{"formula": "orthorhombic AlAs2Ga3P2", "sg": "No. 38", "xc": "PBEsol", "computed band gap [eV]": 1.14}
{"formula": "Y2Sc6C", "sg": "Fm-3m", "case": "on the lattice of Y2Sc6O", "xc": "HSE06", "computed band gap [eV]": 0.00}
{"formula": "half-Heusler lanthanum platinum bismuthide", "xc": "r2SCAN", "computed band gap [eV]": 0.00}
{"formula": "PNO", "sg": "I212121", "case": "+2% biaxial strain in the (010) plane, other dimensions held", "xc": "GLLB-SC", "computed band gap [eV]": 8.05}
{"formula": "In3GaAs4", "sg": "R3m", "xc": "HSE06", "computed band gap [eV]": 0.30, "experiment": "In3GaAs4 (alloy, F-43m): band gap 0.57 eV (13 K, photoluminescence)"}
{"formula": "triclinic Cs2SSe4Ta2Te", "sg": "No. 1", "case": "in the unit cell of Cs2V2TeSSe4", "xc": "LDA", "computed band gap [eV]": 0.00}
{"formula": "orthorhombic AgAlSrZn2", "sg": "No. 44", "xc": "HSE06", "computed band gap [eV]": 0.00}
{"formula": "orthorhombic Ba2KO5Sb", "sg": "No. 71", "case": "in the unit cell of KBa2BiO5", "xc": "revPBE0", "computed band gap [eV]": 4.53}
{"formula": "trigonal GePb2SSe5", "sg": "No. 156", "xc": "HSE06", "computed band gap [eV]": 0.00}
{"formula": "MgCdI2", "sg": "P63/mmc", "xc": "HSE06", "computed band gap [eV]": 1.73}
{"formula": "orthorhombic ordered Cs0.5Rb0.5Se", "sg": "No. 26", "case": "in the unit cell of CsRbTe2", "xc": "DD-RSH-CAM", "computed band gap [eV]": 3.44}
{"formula": "α-quartz silicon(IV) oxide", "case": "uniaxial strain ∥ [0001]: +1.5%, transverse dimensions constant", "xc": "HSE06", "computed band gap [eV]": 7.76, "experiment": "unstrained SiO2 (hexagonal, P3121): band gap 8.9 eV (direct)"}
{"formula": "orthorhombic ordered AlP0.8As0.2", "sg": "No. 44", "xc": "HSE06", "computed band gap [eV]": 2.14}
{"formula": "rhombohedral F3MoO3Rb3", "sg": "No. 146", "xc": "HISS", "computed band gap [eV]": 6.57}
{"formula": "ZnLiVO4", "sg": "Cmcm", "case": "at 5 GPa", "xc": "PBEsol+U", "computed band gap [eV]": 3.11}
{"formula": "orthorhombic O8Si2TiZr", "sg": "No. 44", "xc": "AM05", "computed band gap [eV]": 1.82}